Calculated properties

NiBaAs (P6_3/mmc)
functional: GGA-PBE
formation energy: -0.73 eV/atom

Bi(IO3)2Br (C2)
functional: vdW-DF3-opt2
formation energy: -0.63 eV/atom

Li2SnTeO6 (Pnn2)
functional: r²SCAN+rVV10
formation energy: -1.81 eV/atom

SrZnSi (P63/mmc)
functional: r2SCAN meta-GGA
formation energy: -0.52 eV/atom

Tc2TaCuS4 (P-1)
functional: r2SCAN meta-GGA
formation energy: -0.80 eV/atom

Os2Ce2I (P-6m2)
functional: r2SCAN meta-GGA
formation energy: -0.64 eV/atom

ReThSi (P4/nmm)
functional: GGA-PBE
formation energy: -0.47 eV/atom

CuYBaPo3 (Cmcm)
functional: r²SCAN+rVV10
formation energy: -1.19 eV/atom

Rh7Si6Te8 (P21/c)
functional: r²SCAN+rVV10
formation energy: -0.54 eV/atom

YbSi2 (I4_1/amd)
functional: r²SCAN+rVV10
formation energy: -0.59 eV/atom

CuPbI3 (C2/m)
functional: r²SCAN+rVV10
formation energy: -0.47 eV/atom

InZn2LiO4 (I-4)
functional: r²SCAN+rVV10
formation energy: -1.77 eV/atom

ZnO2H2 (P2_1/c)
functional: r²SCAN+rVV10
formation energy: -1.25 eV/atom
experimental value: ZnO2H2 (P212121): formation enthalpy -641.9 kJ/mol (single crystal, 298 K)

RhTaO4 (I41md)
functional: r2SCAN meta-GGA
formation energy: -2.18 eV/atom

GaAlS3 (Pnma)
functional: r²SCAN+D4
formation energy: -1.01 eV/atom

cubic YOF (F-43m)
functional: r²SCAN+D4
formation energy: -4.21 eV/atom
experimental value: YOF (R-3m): formation enthalpy -1235 kJ/mol (powder, 298 K, oxide melt drop solution calorimetry)

ordered Rb0.5Li0.5BiO3 (R3)
functional: r2SCAN meta-GGA
formation energy: -1.28 eV/atom

SrAl2GeO6 (P-1)
functional: GGA-PBEsol
formation energy: -2.71 eV/atom

AuRhHf2 (P4/nmm)
functional: r2SCAN meta-GGA
formation energy: -0.66 eV/atom

Ti3Ge2N4 (P6_3/mmc)
functional: r2SCAN meta-GGA
formation energy: -0.99 eV/atom

Li2SrO2 (Pnma)
functional: r2SCAN meta-GGA
formation energy: -2.29 eV/atom

Sr2SbI (R-3m)
functional: r²SCAN+rVV10
formation energy: -1.57 eV/atom

BiRh3La2 (R-3m)
functional: r²SCAN+rVV10
formation energy: -0.68 eV/atom

ordered Hg0.4Cd0.6 (P-3m1)
functional: r²SCAN+rVV10
formation energy: 0.03 eV/atom